Computed values

At the DFT (r2SCAN) level, LaAuGa2 in R-3m (-3% biaxial strain in the (0001) plane) shows a lowest optical phonon frequency at Γ (imaginary shown as negative) of 76.14 cm-1.

At the rMS-RPBEl level, MoVS4 in P-6m2 shows a density of states N(E) averaged over approximately EF ± 0.2 eV of 0.149 states/eV per atom, a spin polarisation of the electronic states near the Fermi level of -67.01 % and a maximum spin magnetic moment on a single atom of 0.977 Bohr magnetons.

At the hybrid DFT (HSE06) level, Ba3SrHf4O12 in Amm2 (+3.6% biaxial strain in the (001) plane) shows a calculated band-gap energy of 4.93 eV.

According to RS-DDH, KNa2P in Pmmn (+1.5% biaxial strain in the (001) plane) has a calculated band-gap energy of 1.06 eV.

According to r2SCAN+D3(BJ), rock-salt SrSe in Fm-3m (-1.2% biaxial strain in the (001) plane) has an energy relative to the unstrained structure of 4.246 meV/atom and an average in-plane stress (tensile positive) of -1.605 GPa.

According to SevenNet-l3i5 (machine-learned potential), Cr2Rh in Fd-3m has an aggregate compressional wave velocity VP of 6.219 km s⁻¹, a polycrystalline transverse sound velocity of 3.025 km s⁻¹ and a Debye temperature derived from elastic moduli of 432.2 K.

According to DFT (PBEsol), Ca6SeS5 in P-62m (remark: without LO-TO splitting) has a highest-frequency Γ mode without LO–TO splitting of 304 cm-1.

According to DFT (r2SCAN), Si4GeSn3 in Pmm2 (+1.6% biaxial strain in the (010) plane, other dimensions held) has a density of states N(E) averaged over approximately EF ± 0.2 eV of 0.020 states/eV per atom, an energy relative to the unstrained structure of 6.660 meV/atom and an average in-plane stress (tensile positive) of 2.506 GPa.

According to PET-OMAD-S+D3(BJ) (machine-learned potential), CdI2-type hafnium(IV) selenide has an average volume per atom of 22.5 A^3/atom.

At the hybrid DFT (HSE06) level, Zr3Mn2Pd in P4/mmm shows a density of states N(E) averaged over approximately EF ± 0.2 eV of 0.229 states/eV per atom.

At the DFT (r2SCAN) level, KSrPdAg in Amm2 shows a density of states N(E) averaged over approximately EF ± 0.2 eV of 0.286 states/eV per atom, an average vF of 3.773 10⁵ m/s, a Drude ħω_p (rms average over x, y and z) of 2.209 eV and a ρ0λ averaged over transport directions of 56.08 10⁻¹⁶ Ω m².

According to RPA@r2SCAN, Ag2In3 in P-3m1 has an E_f of 0.02 eV per atom.

At the HSE06+D3 level, YFI2 in P63/mmc (+3% biaxial strain in the (11-20) plane) shows a lattice parameter a of 4.153 Å, a c-axis length of 16.43 Å, a ρ_calc of 5.004 g/cc, an average nearest-neighbor distance ⟨dNN⟩ of 2.753 Å, a shortest F–neighbor distance in the first coordination shell of 2.330 Å and a longest F–X distance (X = first-shell neighbor) of 2.456 Å.

According to PET-OMat-S+D3(BJ) (machine-learned potential), monoclinic disilver carbonate (+2.25% shear strain between [001] and [010]) has a lowest optical phonon frequency at Γ (imaginary shown as negative) of 13.89 cm-1.

At the r2SCAN+D3(BJ) level, diindium trioxide in P63/mmc shows an average volume per atom of 13.3 A^3/atom. Experimentally, In2O3 (R-3c) has a volume of 12.61 Å³/atom (diffraction).

According to rev-vdW-DF2, ZrTiSi in I4/mmm has an E_f of -0.78 eV per atom.

According to sX-LDA, Rb3InP2 in Ibam (on the lattice of K3InP2) has a calculated band-gap energy of 1.03 eV.

At the hybrid DFT (HSE06) level, AgAl in Pm shows an average volume per atom of 16.7 A^3/atom. Experimentally, AgAl (R-3m) has a volume of 17.18 Å³/atom (diffraction).

At the DFT-LDA level, MnIrTe in F-43m shows an average volume per atom of 18.5 A^3/atom.

At the vdW-DF-cx level, cubic perovskite strontium metasilicate (+1.5% uniaxial strain along [110]) shows a calculated smallest valence-to-conduction band gap at the same k-point of 3.522 eV.

At the DFT (PBEsol) level, ScPtSn in F-43m shows a density of states N(E) averaged over approximately EF ± 0.2 eV of 0.898 states/eV per atom, an average vF of 3.504 10⁵ m/s, a Drude ħω_p (rms average over x, y and z) of 4.155 eV and a ρ0λ averaged over transport directions of 11.97 10⁻¹⁶ Ω m².

At the HISS level, CdZn4Se3Te2 in R3m shows a calculated band-gap energy of 1.25 eV.

According to OFR2, Hf2NbIn in P4/mmm has a calculated band-gap energy of 0.00 eV.

According to DFT (r2SCAN), TiTaNbC3 in P4mm (on the lattice of VTaNbC3) has a ρ(300 K) of 19.8 μΩ cm.